{"compound": "CaBiAlTiO6", "space_group": "Pc", "method": "r2SCANh", "calculated Eg^dir [eV]": 3.77, "calculated band gap including spin-orbit coupling [eV]": 3.16, "D_calc [g/cm^3]": 6.40, "decomposition energy (negative if stable) [meV atom⁻¹]": 44}
{"compound": "Cu2TiSe3", "space_group": "C2/m", "method": "hybrid DFT (HSE06)", "calculated Eg^dir [eV]": 1.19, "calculated band gap including spin-orbit coupling [eV]": 0.94, "D_calc [g/cm^3]": 5.79, "decomposition energy (negative if stable) [meV atom⁻¹]": 22}
{"compound": "vanadyl arsenate", "space_group": "P4/n", "method": "hybrid DFT (HSE06)", "calculated Eg^dir [eV]": 3.84}
{"compound": "SrGa2Ge2As2", "space_group": "R-3m", "method": "hybrid DFT (HSE06)", "calculated Eg^dir [eV]": 0.35}
{"compound": "K3LiSi4", "space_group": "P21/c", "method": "hybrid DFT (HSE06)", "calculated Eg^dir [eV]": 2.00}
{"compound": "NaLiCa4Sb2O2", "space_group": "P-4m2", "method": "hybrid DFT (HSE06)", "calculated Eg^dir [eV]": 1.81}
{"compound": "CuHgTeI", "space_group": "Pmma", "method": "HSE06+D3", "calculated Eg^dir [eV]": 2.01, "calculated band gap including spin-orbit coupling [eV]": 1.81, "D_calc [g/cm^3]": 7.20, "decomposition energy (negative if stable) [meV atom⁻¹]": 39}
{"compound": "rhombohedral bismuth telluride", "method": "hybrid DFT (HSE06)", "calculated Eg^dir [eV]": 0.86, "expt.": "smallest direct gap = 0.18 eV"}
{"compound": "boron oxyfluoride", "space_group": "Pca21", "method": "hybrid DFT (HSE06)", "calculated Eg^dir [eV]": 11.19}
{"compound": "AlGeSe", "space_group": "R-3m", "method": "hybrid DFT (HSE06)", "calculated Eg^dir [eV]": 1.45}
{"compound": "HgTe6", "space_group": "C2", "method": "hybrid DFT (HSE06)", "calculated Eg^dir [eV]": 1.26}
{"compound": "ZnHfF6", "space_group": "Fm-3m", "method": "PBE0", "calculated Eg^dir [eV]": 9.88, "D_calc [g/cm^3]": 4.53, "decomposition energy (negative if stable) [meV atom⁻¹]": -31}
{"compound": "KInI2", "space_group": "Pnma", "method": "HSE06+D3", "calculated Eg^dir [eV]": 1.47, "calculated band gap including spin-orbit coupling [eV]": 1.41, "D_calc [g/cm^3]": 4.20, "decomposition energy (negative if stable) [meV atom⁻¹]": 62}
{"compound": "Hg2MoO4", "space_group": "P2/c", "method": "hybrid DFT (HSE06)", "calculated Eg^dir [eV]": 3.20, "calculated band gap including spin-orbit coupling [eV]": 2.62}
{"compound": "Na3PO4", "space_group": "I-42m", "method": "hybrid DFT (HSE06)", "calculated Eg^dir [eV]": 5.89}
{"compound": "Zn3Zr2TiN6", "space_group": "P31m", "method": "r2SCANh", "calculated Eg^dir [eV]": 3.13, "calculated band gap including spin-orbit coupling [eV]": 2.76, "D_calc [g/cm^3]": 6.03, "decomposition energy (negative if stable) [meV atom⁻¹]": 25}
{"compound": "Ca3SnS4", "space_group": "Pm-3m", "method": "DFT (r2SCAN)", "calculated Eg^dir [eV]": 0.22}
{"compound": "cristobalite-like germanium diselenide", "space_group": "I-42d", "method": "hybrid DFT (HSE06)", "calculated Eg^dir [eV]": 2.71, "expt.": "GeSe2 (P21/c): band gap = 2.5 eV (crystalline)"}
{"compound": "Ba2MgIrO6", "space_group": "Fm-3m", "method": "hybrid DFT (HSE06)", "calculated Eg^dir [eV]": 1.76}
{"compound": "CuBS2", "space_group": "I-42d", "method": "hybrid DFT (HSE06)", "calculated Eg^dir [eV]": 2.76, "expt.": "optical gap = 3.61 eV (at an unstated temperature, by diffuse reflectance, on a powder)"}
{"compound": "Mg4ThS6", "space_group": "Cmcm", "method": "hybrid DFT (HSE06)", "calculated Eg^dir [eV]": 2.77}
{"compound": "AgAu3I4", "space_group": "C2", "method": "HSEsol", "calculated Eg^dir [eV]": 2.78, "D_calc [g/cm^3]": 7.50}
{"compound": "AlNOF4", "space_group": "P21", "method": "HSE06+D3", "calculated Eg^dir [eV]": 4.94, "D_calc [g/cm^3]": 2.78}
{"compound": "KMg2BiSe", "space_group": "P21/m", "method": "hybrid DFT (HSE06)", "calculated Eg^dir [eV]": 2.07}
{"compound": "Zn3SeS2", "space_group": "Imm2", "method": "hybrid DFT (HSE06)", "calculated Eg^dir [eV]": 2.92, "calculated band gap including spin-orbit coupling [eV]": 2.87}
{"compound": "palladium disulfide", "space_group": "R-3m", "method": "hybrid DFT (HSE06)", "calculated Eg^dir [eV]": 1.39}
{"compound": "Ba6Sr3Pb3Cu6Sn6Sb2S32", "space_group": "R3", "method": "hybrid DFT (HSE06)", "calculated Eg^dir [eV]": 2.23, "D_calc [g/cm^3]": 4.51, "decomposition energy (negative if stable) [meV atom⁻¹]": 16}
{"compound": "Fr4SeCl2", "space_group": "Cmmm", "method": "DFT (r2SCAN)", "calculated Eg^dir [eV]": 1.64}
{"compound": "MgZr4N6", "space_group": "C2/m", "method": "hybrid DFT (HSE06)", "calculated Eg^dir [eV]": 1.75, "calculated band gap including spin-orbit coupling [eV]": 1.63, "D_calc [g/cm^3]": 5.60, "decomposition energy (negative if stable) [meV atom⁻¹]": 23}
{"compound": "KTaO3", "space_group": "Pm-3m", "method": "hybrid DFT (HSE06)", "calculated Eg^dir [eV]": 4.24, "expt.": "smallest direct gap = 4.15 eV (295 K, spectroscopic ellipsometry)"}
{"compound": "AgAuSiSe3", "space_group": "Cc", "method": "hybrid DFT (HSE06)", "calculated Eg^dir [eV]": 2.22}
{"compound": "InGa5N6", "space_group": "R3", "method": "hybrid DFT (HSE06)", "calculated Eg^dir [eV]": 2.61, "D_calc [g/cm^3]": 6.32, "decomposition energy (negative if stable) [meV atom⁻¹]": 39}